PBEsol predicts that AuKCs3I2Cl in Pm, no. 6 (lattice parameters set to Cs3RbAuI2Cl values) (remark: without LO-TO splitting) has a highest optical phonon frequency at Γ of 108 cm⁻¹.
r2SCAN predicts that Nb3LiO8 in Cm, no. 8 (remark: without LO-TO splitting) has a highest optical phonon frequency at Γ of 964 cm⁻¹.
MACE-MPA-0 (machine-learned potential) gives ReMoV2 in F-43m, no. 216 (remark: without LO-TO splitting) a highest optical phonon frequency at Γ of 277 cm⁻¹.
r2SCAN predicts that Ag2GeS2Te in Cmc21, no. 36 (applied [010]–[001] shear of +3%) (remark: without LO-TO splitting) has a highest optical phonon frequency at Γ of 394 cm⁻¹.
HSE06 predicts that Zr2N2Se in P63/mmc, no. 194 (under biaxial strain of -1% in the (0001) plane) (remark: without LO-TO splitting) has a highest optical phonon frequency at Γ of 658 cm⁻¹.
HSE03 predicts that MgNiCuSn in F-43m (remark: without LO-TO splitting) has a highest optical phonon frequency at Γ of 258 cm⁻¹.
PET-OMAD-S (machine-learned potential) predicts that Ti6AlSn in P4/mmm (remark: without LO-TO splitting) has a highest optical phonon frequency at Γ of 302 cm⁻¹.
LDA predicts that Zn2LaMg2 in I4/mmm, no. 139 (remark: without LO-TO splitting) has a highest optical phonon frequency at Γ of 274 cm⁻¹.
HSE06 predicts that ZnSb2 in I4122, no. 98 (lattice parameters set to CdSb2 values) (remark: without LO-TO splitting) has a highest optical phonon frequency at Γ of 174 cm⁻¹.
optB88-vdW gives MoRb3O3F3 in R3, no. 146 (remark: without LO-TO splitting) a highest optical phonon frequency at Γ of 871 cm⁻¹.
HSE06 gives Cu3Pt2 in R-3m, no. 166 (remark: without LO-TO splitting) a highest optical phonon frequency at Γ of 231 cm⁻¹.
HSE06 predicts that SnRu2MnSc2 in P-3m1, no. 164 (remark: without LO-TO splitting) has a highest optical phonon frequency at Γ of 272 cm⁻¹.
SevenNet-l3i5 (machine-learned potential) gives CaMnF6 in R-3 (+1.5% biaxial strain in the (0001) plane, other dimensions held) (remark: without LO-TO splitting) a highest optical phonon frequency at Γ of 597 cm⁻¹.
PBEsol gives InNi3Al2 in R-3m, no. 166 (remark: without LO-TO splitting) a highest optical phonon frequency at Γ of 385 cm⁻¹.
PBEsol predicts that Mg6GeO8 in Fm-3m, no. 225 (remark: without LO-TO splitting) has a highest optical phonon frequency at Γ of 602 cm⁻¹.
r2SCAN gives theta-Al2O3 in C2/m (at 3 GPa) (remark: without LO-TO splitting) a highest optical phonon frequency at Γ of 861 cm⁻¹. As measured, Al2O3 (corundum, R-3c) at ambient pressure has a highest zone-centre phonon of 751 cm⁻¹ (ceramic, Raman backscattering).
PET-MAD-S 1.6 (machine-learned potential) gives GaTi2C in R-3m, no. 166 (remark: without LO-TO splitting) a highest optical phonon frequency at Γ of 627 cm⁻¹.
PET-OMat-S (machine-learned potential) gives CsCl-type AlRh (remark: without LO-TO splitting) a highest optical phonon frequency at Γ of 272 cm⁻¹.
PBEsol gives TaZr5 in P-62m, no. 189 (lattice parameters set to Ti5Ta values) (remark: without LO-TO splitting) a highest optical phonon frequency at Γ of 288 cm⁻¹.
PBEsol predicts that TiNbZn2 in P4/mmm (-2% uniaxial strain along [100]) (remark: without LO-TO splitting) has a highest optical phonon frequency at Γ of 297 cm⁻¹.
PBEsol predicts that Ba2CoIn in R3m (remark: without LO-TO splitting) has a highest optical phonon frequency at Γ of 184 cm⁻¹.
r2SCAN predicts that VCsS2 in C2/c, no. 15 (remark: doubtful; without LO-TO splitting) has a highest optical phonon frequency at Γ of 461 cm⁻¹.
N12 predicts that ZnCdMg2O4 in R-3m, no. 166 (remark: without LO-TO splitting) has a highest optical phonon frequency at Γ of 610 cm⁻¹.
PBEsol gives K2TiTaO6 in Fm-3m (remark: without LO-TO splitting) a highest optical phonon frequency at Γ of 843 cm⁻¹.
PBEsol gives ZrCr2SiC4 in P3m1 (remark: without LO-TO splitting) a highest optical phonon frequency at Γ of 701 cm⁻¹.
PBEsol gives Ti2RhPtZn2 in P-6m2 (remark: without LO-TO splitting) a highest optical phonon frequency at Γ of 288 cm⁻¹.
PET-OMat-S (machine-learned potential) predicts that TiLa2Te in R-3m, no. 166 (lattice parameters set to La2IrTe values) (remark: without LO-TO splitting) has a highest optical phonon frequency at Γ of 177 cm⁻¹.
r2SCAN predicts that B2Al2PAs3 in Cm (remark: without LO-TO splitting) has a highest optical phonon frequency at Γ of 659 cm⁻¹.
r2SCAN predicts that CaSF in C2/m (remark: without LO-TO splitting) has a highest optical phonon frequency at Γ of 519 cm⁻¹.
PET-OMat-S (machine-learned potential) predicts that Rh9Ta2Zr in P-3m1, no. 164 (-2% [11-20] uniaxial strain) (remark: without LO-TO splitting) has a highest optical phonon frequency at Γ of 248 cm⁻¹.
PET-OMAD-S (machine-learned potential) gives AlGaAsSb in Pmm2, no. 25 (remark: without LO-TO splitting) a highest optical phonon frequency at Γ of 339 cm⁻¹.
r2SCAN predicts that Ge2Sn4Se5Te in P3m1, no. 156 (under biaxial strain of -1% in the (11-20) plane) (remark: without LO-TO splitting) has a highest optical phonon frequency at Γ of 181 cm⁻¹.